Compound & Symmetry & measured & Theory & Result \\
\hline
Sn$_4$Pt$_3$RhCa$_2$ & P$\bar{4}$m2, no. 115 & - & DFT-r2SCAN & mean net atomic charge of Ca from Bader analysis 1.47 e; mean net atomic charge of Rh from Bader analysis -0.66 e; mean net atomic charge of Pt from Bader analysis -1.39 e; mean net atomic charge of Sn from Bader analysis 0.48 e \\
RbZn2(SeO3)2(OH) & P-1 & - & DFT-r2SCAN & Bader volume averaged over Rb sites 25.9 Å^3; Bader volume averaged over Zn sites 10.7 Å^3; Bader volume averaged over H sites 1.9 Å^3; Bader volume averaged over Se sites 16.8 Å^3; Bader volume averaged over O sites 16.3 Å^3 \\
Np$_4$LaO$_{12}$ & C2/m, no. 12 & - & DFT-r2SCAN & DOS(E$_F$) (with SOC) 0.12 per eV per atom \\
GaPdIr$_2$Sc$_4$ & R$\bar{3}$m, no. 166 & - & DFT-r2SCAN & G 46.6 GPa; Young's modulus of elasticity 126 GPa; negative ratio of transverse to axial strain 0.35; crystallographic density D$_x$ 8.84 g/cm3; bulk modulus (K) 138 GPa; universal anisotropic index 0.82 \\
γ-BiB3O6 & P21/c & BiB3O6 (C2): band gap = 4.55 eV (single crystal) & r²SCAN + spin-orbit coupling & r2SCAN E$_g$ w/ SOC 3.49 eV \\
Sr$_{17}$Ge$_6$N$_{14}$ & P$\bar{1}$, no. 2 & - & DFT-r2SCAN & formation energy -0.8 eV per atom \\
C10H16F6N10O2Si & P-1 & - & r²SCAN+rVV10 shifted to the HSE06 gap & threshold energy for direct absorption of 1 per micrometer 4.60 eV; calculated absorption onset relative to the band gap 0.06 eV; threshold energy for direct absorption of 10 per micrometer 4.60 eV; α at 589 nm (direct transitions only) 0.00 per μm; ideal PCE at 0.5 μm absorber thickness (direct transitions only) 0.0 % \\
Zr3Co4As4 & Pm & - & DFT-r2SCAN & electron occupation of the 4p subshell per arsenic atom 3.8; band center ε_4p − E$_F$ of occupied As states -4.44 eV \\
C21H12ClN3O & P-1 & - & r²SCAN+rVV10 & electron m* at 7° relative to the a axis 12 m₀; m$_e$* at 21° from the (010) plane normal 43 m₀ \\
PrMoO4 & C2/c & - & r²SCAN+U & total moment (4f moments not included) 0.00 μB per formula unit \\
Cu$_5$Mg$_7$Ca & Imm2, no. 44 & - & DFT-r2SCAN & N(E$_F$) 0.38 per eV per atom \\
MnAg$_2$GeS$_4$ & I$\bar{4}$2m, no. 121 & - & r²SCAN shifted to the HSE06 gap & static index of refraction (electronic only) 2.48; electronic contribution to the dielectric constant 6.13; refractive index at 589 nm 2.77; birefringence in the long-wavelength limit 0.082; birefringence at a wavelength of 589 nm 0.103; threshold energy for direct absorption of 1 per micrometer 1.97 eV \\
TiTlK$_2$Br$_6$ & P$\bar{1}$, no. 2 & - & r²SCAN+U+rVV10 & net magnetization 0.1 Bohr magnetons per atom \\
Li$_3$MnHP$_2$O$_8$ & P2$_1$, no. 4 & - & r²SCAN+U & Curie–Weiss temperature -2.0 K \\
CoNiMgF$_6$ & P$\bar{3}$1c, no. 163 & - & r²SCAN+U & abs(C$_Q$) for Ni 0.651 MHz; maximum nickel nuclear quadrupole resonance (NQR) frequency 0.325 MHz; Co-site V$_{zz}$ 9.83 ×10²¹ V/m²; electric field gradient asymmetry η at the cobalt nucleus 0.00; abs(C$_Q$) for Co 99.8 MHz; maximum cobalt nuclear quadrupole resonance (NQR) frequency 21.4 MHz \\
Au$_2$Sc & I4/mmm, no. 139 & - & DFT-r2SCAN & Bader volume averaged over Sc sites 10.3 Å^3; Bader volume averaged over Au sites 22.3 Å^3 \\
CoYSr$_3$O$_6$ & R$\bar{3}$c, no. 167 & - & r²SCAN+U & formation energy -2.9 eV per atom \\
YGa2Sn2 & Cmcm & - & DFT-r2SCAN & mean net atomic charge of Y from Bader analysis 1.55 e; mean net atomic charge of Ga from Bader analysis -0.28 e; mean net atomic charge of Sn from Bader analysis -0.49 e \\
Y$_4$Se$_3$S$_2$ & C2/m, no. 12 & - & r²SCAN+rVV10 & G 37.1 GPa; Young's modulus of elasticity 92.7 GPa; negative ratio of transverse to axial strain 0.25; crystallographic density D$_x$ 4.80 g/cm3; bulk modulus (K) 61.1 GPa; universal anisotropic index 1.1 \\
Sn$_2$PdBa$_2$ & C2/m, no. 12 & - & DFT-r2SCAN & reflectivity (450 nm) 45 %; reflectivity (550 nm) 43 %; reflectivity (633 nm) 47 %; reflectivity (650 nm) 47 % \\
CuLi$_6$O$_4$ & P4$_2$/nmc, no. 137 & - & DFT-r2SCAN & valence-band effective DOS at 300 K 1.2e+21 cm^-3; valence-band separation E$_{v1}$ − E$_{v2}$ within the VBM spin channel 0.00 eV; absolute energy difference between the majority- and minority-spin VBMs 0.36 eV \\
FeMo$_8$ & I4/mmm, no. 139 & - & DFT-r2SCAN & Bader volume averaged over Mo sites 15.6 Å^3; Bader volume averaged over Fe sites 12.7 Å^3 \\
Al$_3$Zn$_9$Mo$_2$ & P$\bar{3}$m1, no. 164 & - & DFT-r2SCAN & G 60.3 GPa; Young's modulus of elasticity 154 GPa; negative ratio of transverse to axial strain 0.27; crystallographic density D$_x$ 6.45 g/cm3; bulk modulus (K) 113 GPa; universal anisotropic index 0.21 \\
BiPd$_3$ & I4/mmm, no. 139 & - & DFT-r2SCAN & interband contribution to ε$_2$ at 0.5 eV 54; interband contribution to ε$_2$ at 0.75 eV 62; interband contribution to ε$_2$ at 1 eV 39; interband contribution to ε$_2$ at 1.25 eV 31; interband contribution to ε$_2$ at 1.5 eV 24; interband contribution to ε$_2$ at 2 eV 23 \\